formula & symmetry & case & functional & remark & result & observed \\
\hline
Ti$_{3}$Nb$_{3}$HgIn & R3 & - & r²SCAN & - & formation energy -0.08 eV/atom & - \\
Pd$_{3}$W$_{4}$S$_{14}$ & P312 & - & optB86b-vdW & - & calculated least direct gap 0.66 eV & - \\
ordered Ge$_{0.5}$Si$_{0.5}$ & P6$_{3}$mc & temperature: 300, doping: 20 & r²SCAN & - & conductivity mass with 10²⁰ electrons per cm³ at 300 K 0.30 mₑ; complexity factor with 10²⁰ electrons per cm³ at 300 K 12.6; peak power factor with electrons at 300 K for 10 fs along the best axis 36.0 μW/(cm K²); conductivity mass with 10²⁰ holes per cm³ at 300 K 0.46 mₑ; complexity factor with 10²⁰ holes per cm³ at 300 K 1.6; peak power factor with holes at 300 K for 10 fs along the best axis 4.7 μW/(cm K²) & - \\
Ba$_{4}$Sb$_{6}$Te$_{9}$S$_{4}$ & C2/m & - & r²SCAN & - & density 5.06 g/cm³; cohesive energy 3.28 eV/atom & - \\
CsBeBr$_{3}$ & Immm & - & r2SCAN+rVV10 & - & highest vibration at Γ, without the longitudinal shift 563 cm⁻¹; strongest Raman line between 120 and 400 cm⁻¹ 191 cm⁻¹; scattering efficiency of the strongest Raman line between 120 and 400 cm⁻¹ 78.8 10⁻⁹ per cm and steradian; scattering efficiency of all the Raman lines between 120 and 400 cm⁻¹, longitudinal ones aside 113.5 10⁻⁹ per cm and steradian; share of the strongest Raman line between 120 and 400 cm⁻¹ in the spectrum's area 40 % & - \\
InBO3 & R32 & - & r2SCAN, of the electrons alone & - & refractive index 1.854; birefringence 0.092 & InBO3 (R-3c): refractive index = 1.7756 (at 589.3 nm, along c, minimum-deviation prism) \\
BaCuS$_{4}$ & P4/m & - & GGA-PBEsol & - & logarithmic mean energy of the phonons that couple 17.0 meV; product of λ and the phonons' mean square energy 167 meV² & - \\
MgRhH & P4/mmm & - & r²SCAN & - & resistivity at 300 K of a square wire 8 nm wide in r2SCAN 8.1 μΩ cm & - \\
BaZnOTe & R3m & - & DD-r2SCANH with spin-orbit coupling & - & excess of the least direct gap over the band gap by DD-r2SCANH 0.08 eV & - \\
Ta$_{4}$NiGe & I422 & - & r²SCAN & - & volume 16.1 Å³/atom & - \\
Zr$_{3}$O & R$\bar{3}$c & - & r²SCAN & - & resistivity at 300 K 57.4 μΩ cm & - \\
CdInSbTe & R3m & - & r2SCAN+rVV10 & - & magnetic moment 0.00 μB/atom & - \\
LuScS2 & I41/amd & - & r²SCAN & - & density 6.36 g/cm³; energy above competing phases 8 meV/atom; cohesive energy 5.65 eV/atom; states at Fermi level 0.47 per eV per atom & - \\
Sr$_{2}$Ga$_{2}$S & R$\bar{3}$m & - & GGA-PBEsol & - & phonon-limited resistivity at 300 K along the best direction 36.17 μΩ cm; ratio of the highest to the lowest resistivity by direction 3.08; phonon-limited resistivity at 77 K by Ziman's formula 8.09 μΩ cm; rise of the phonon-limited resistivity with temperature at 300 K 0.36 % per K; Drude lifetime of the electrons at 300 K 15.0 fs; plasma energy in PBEsol 2.65 eV & - \\
antimony chloride oxide & C2/m & - & HSE06+D3 & - & magnetic moment 0.00 μB/atom & - \\
Hf$_{2}$Zn & I4/mmm & - & r²SCAN & - & magnetic moment 0.00 μB/atom & - \\
LuAlCO & P$\bar{3}$m1 & - & r²SCAN & - & volume 12.7 Å³/atom & - \\
In$_{2}$SbTe & P4/mmm & - & r²SCAN & - & magnetic moment 0.00 μB/atom & - \\
zinc-blende AlAs & F-43m & - & r²SCAN & - & density 3.70 g/cm³; energy above competing phases -631 meV/atom & density = 3.76 g/cm³ (zincblende, calculated from lattice parameter) \\
niobium monoarsenide & I4$_{1}$md & - & vdW-DF3-opt2 & - & density 7.98 g/cm³; energy above competing phases -101 meV/atom; states at Fermi level 0.07 per eV per atom & density = 7.93 g/cm³ (tetragonal) \\
YScCo4Ge2Si2 & P4/mmm & - & r²SCAN & - & density 6.56 g/cm³; energy above competing phases 18 meV/atom; cohesive energy 5.04 eV/atom; states at Fermi level 0.41 per eV per atom & - \\
MgIr$_{3}$B & Pm$\bar{3}$m & - & r²SCAN & - & volume 13.7 Å³/atom & - \\
Sr$_{3}$InN & Pm$\bar{3}$m & - & r²SCAN & - & formation energy -0.60 eV/atom & - \\
PdTe$_{5}$ & P4/mmm & - & GGA-PBEsol & - & formation energy 0.00 eV/atom & - \\
NaPF6 & P6322 & - & PBEsol, of the electrons alone, at long wavelengths & - & refractive index 1.272; birefringence 0.009 & - \\
K2TlCl3 & P4/mmm & - & r2SCAN+rVV10 & without LO-TO splitting & highest zone-center phonon 195 cm-1 & - \\
GeAsTe2I & P3m1 & - & r2SCAN+rVV10 & without LO-TO splitting & highest zone-center phonon 199 cm-1 & - \\
TiBe5 & P6/mmm & - & isotropic Eliashberg theory in PBEsol & - & superconducting temperature by isotropic Eliashberg theory 0.1 K & - \\
Sr3Bi4I2 & I4/mmm & - & r²SCAN & - & width of the clear window above the lowest plasmon 0.00 eV; width of the hyperbolic range of photon energy 1.99 eV; chroma C* 20; lightness L* 84; redness a* -3; yellowness b* 20 & - \\
Sr2YbPt2 & P-3m1 & - & r²SCAN & - & density 8.89 g/cm³; cohesive energy 4.24 eV/atom; states at Fermi level 0.518 per eV per atom & - \\
GeBrF & P2$_{1}$2$_{1}$2$_{1}$ & - & r2SCAN+rVV10 & - & density 3.91 g/cm³; energy above competing phases 44 meV/atom; cohesive energy 3.49 eV/atom & - \\
ZrMo2O8 & C2/m & - & HSE & - & calculated least direct gap 4.44 eV & - \\